DFT results

Compound  Symmetry  System  Method  Atomic volume [Å³/atom]  lab value
Ba2Mn3As4  I222, No. 23  -  PBE  24.0  -
ordered Hf0.4Zr0.6N  C2/m, No. 12  -  PBEsol  11.6  -
NaLiSe2  P63/mmc  -  LDA  20.5  -
FeCo2Si6  P-3m1, No. 164  -1% [0001] uniaxial strain  PET-OMat-S (machine-learned potential)  12.9  -
K2AuAs  Cmcm, No. 63  -1% equibiaxial strain in (001)  PBE  30.2  -
L11 CoPt  -  -  MACE-MPA-0 (machine-learned potential)  13.7  CoPt (P4/mmm): volume 13.34 Å³/atom (diffraction)
PbCdSe2O6  Pm, No. 6  -  MACE-MPA-0 (machine-learned potential)  15.6  -
LiBiSn2O6  R3, No. 146  -  SevenNet-0 (machine-learned potential)  13.0  -